First-principles data

| formula | symmetry | system | functional | average volume per atom [A^3/atom] | measured |
|---|---|---|---|---|---|
| RuMo2 | P-3m1 | - | DFT-PBEsol | 14.8 | - |
| orthorhombic Pb2HfNbO6 | Pmm2, #25 | - | MACE-MPA-0 (machine-learned potential) | 14.5 | - |
| hcp Fe | P63/mmc, #194 | - | MACE-MPA-0 (machine-learned potential) | 10.1 | Fe (Im-3m): volume = 11.78 Å³/atom (diffraction) |
| tetragonal VO2 | I4/mmm, #139 | ferromagnetically ordered | DFT-PBE | 23.6 | VO2 (P21/c): volume = 9.79 Å³/atom (diffraction) |
| monoclinic In3Ag5O4 | C2/m, #12 | under an applied pressure of 3 GPa | PET-OMat-S (machine-learned potential) | 18.9 | - |
| rhombohedral YAlO3 | R-3c, #167 | under an applied pressure of 2.5 GPa | r²SCAN+rVV10 | 9.9 | YAlO3 (P63/mmc) at ambient pressure: volume = 12.34 Å³/atom (diffraction) |
| orthorhombic NbRh | Pmma, #51 | - | DFT-PBEsol | 15.4 | volume = 15.25 Å³/atom (diffraction) |
| β-Si3N4 | - | (0001)-plane biaxial strain: +1.2% | GFN1-xTB (tight binding) | 11.5 | unstrained Si3N4 (P63/m): volume = 10.39 Å³/atom (150 K, diffraction) |
| LuTaO4 | Pmn21 | - | DFT-PBEsol | 21.0 | LuTaO4 (P2/c): volume = 11.92 Å³/atom (diffraction) |
| orthorhombic Li2Sn2O5 | Ccc2, #37 | - | SevenNet-l3i5 (machine-learned potential) | 15.8 | - |
| orthorhombic LaAlO3 | Imma, #74 | - | PET-OMat-S (machine-learned potential) | 11.1 | LaAlO3 (Pm-3m): volume = 11.08 Å³/atom (diffraction) |
| trigonal Zn2HgSeTe2 | P3m1, #156 | - | SevenNet-0 (machine-learned potential) | 29.8 | - |